Simulation summary

InGaSe2 (Pm), sheet, 1 layer by HSE06@PBE -> computed E_g 2.48 eV
HfTiN2 (Pmmn), (010) surface, 6.6 Å film by r2SCAN+rVV10 (remark: doubtful: it includes the strain energy of another functional's geometry) -> surface energy σ 1.87 J m⁻²
ZrO2 (zirconia) (#137), (101) face, film 8.8 angstroms in thickness by rigid-ion Morse (force field) (remark: doubtful: this method may have relaxed the cell to another structure than the given one) -> surface energy σ 1.58 J m⁻² [measured: ZrO2 (tetragonal, P42/nmc): mean surface energy = 0.9 J/m² (nanostructure, surface enthalpy, nanocrystalline samples, area from XRD crystallite size, oxide melt solution calorimetry)]
ordered K0.5Na0.5MgF3 (#123), Rb at the K position, substituted fraction x = 1/4 by DFT (PBEsol) -> substitutional energy 0.15 eV
ordered HfS1.5Te0.5 (#156), neutral vacancy on the Te sublattice, 24 atoms/cell by PBE+D3(BJ) -> N(E) within ~0.4 eV of E_F 0.337 states/eV per atom
MoCoSi (F-43m) by DFT (PBEsol) -> largest local magnetic moment (spin contribution) 0.296 Bohr magnetons
MgGeP2 (magnesium germanium phosphide) (#33), (010) face, film 16.3 angstroms in thickness by r2SCAN+rVV10 -> computed direct band gap 1.880 eV [measured: bulk MgGeP2 (sphalerite, F-43m): band gap = 2.0 eV]
ordered PtGe0.5Si0.5, (100) slab, thickness ≈ 7 Å, indices referred to the ordered cell, Sn substituted for the outermost Ge by r2SCAN+SOC -> electron work function 4.79 eV
TlAlBr4 (#12), 2D slab, 2-layer-thick film by vdW-DF-cx -> computed direct band gap 3.121 eV
PtBi2 (platinum dibismuthide) (#139), (100) face, film 5.1 angstroms in thickness by DFT (PBE) -> mean nearest-neighbour distance 2.890 Å, height difference between the highest and lowest nuclei in the film 3.004 Å, shortest interatomic distance d_min 2.836 Å
TaNbO5 (#26) by r2SCAN meta-GGA -> G_Hill 20.08 GPa, isotropic Young's modulus in the Voigt–Reuss–Hill (VRH) scheme 46.57 GPa
beta-gallium nitride(110) surface, film 9.6 angstroms in thickness by DFT (PBE) -> ionization energy 5.76 eV [measured: GaN (P63mc): ionisation energy = 7.5 eV (p-type; sum of electron affinity and band gap)]
Cu2HfP2(0001) surface (#164), film 12.1 angstroms in thickness by DFT (PBEsol) -> electron work function 4.56 eV
ordered In0.5Al0.5N (#156) by DFT-LDA (remark: doubtful: it includes the strain energy of another functional's geometry) -> formation energy from the elements -0.87 eV/atom
LuAu2In (Fm-3m), (110) surface, 9.8 Å film by DFT (PBE) -> surface energy σ 0.88 J m⁻²
AuAg (#166), neutral vacancy on the Ag sublattice, 32 atoms/cell by DFT (PBE) -> N(E) within ~0.4 eV of E_F 0.280 states/eV per atom
In2AlN3 (#36), neutral In self-interstitial, 24-site supercell, all Δμ = 0 relative to the elemental phases by DFT-LDA (remark: doubtful: it includes the strain energy of another functional's geometry) -> energy of formation 7.78 eV
BeFeCoSi (#216) by DFT (PBEsol) -> lattice parameter a 5.314 Å, density 6.722 g/cc, mean nearest-neighbour distance 2.301 Å, shortest interatomic distance d_min 2.301 Å
Janus SnSSe by HSE06 hybrid DFT -> computed maximum gap around the Fermi energy 1.486 eV, computed ε(lowest unoccupied) − ε(highest occupied) 1.486 eV [measured: SnSSe (alloy, P-3m1): band gap = 1.59 eV (nanostructure, diffuse reflectance)]
AlB2-type yttrium diboride, C at the B position, 25% C doping by TPSS -> N(E) within ~0.4 eV of E_F 0.251 states/eV per atom
theta-alumina(100) surface, film 5.8 angstroms in thickness by HSE06@PBE -> ionization energy 8.37 eV
HgZnTe2 (R3m), (11-20) surface, 11.3 Å film by HSE06 hybrid DFT -> computed E_g 1.48 eV
Zr4WC5 (#166), Hf at the Zr position (site 1 of 2), substituted fraction x = 1/16 by DFT (PBE) -> N(E) within ~0.4 eV of E_F 0.239 states/eV per atom
Al2AsPO8 (#82) by MACE-MPA-0+D3(BJ) (machine-learned potential) -> bulk elastic modulus 19 GPa